Benchmark for chalcophanite (ZnMn3O7·3H2O)

Density
- expt.: 4 g/cm³ (chalcophanite)
- calculated, r²SCAN+U+rVV10: 3.94 g/cm³

Volume
- expt.: 8.52 Å³/atom (diffraction)
- calculated, r²SCAN+U+rVV10: 8.34 Å³/atom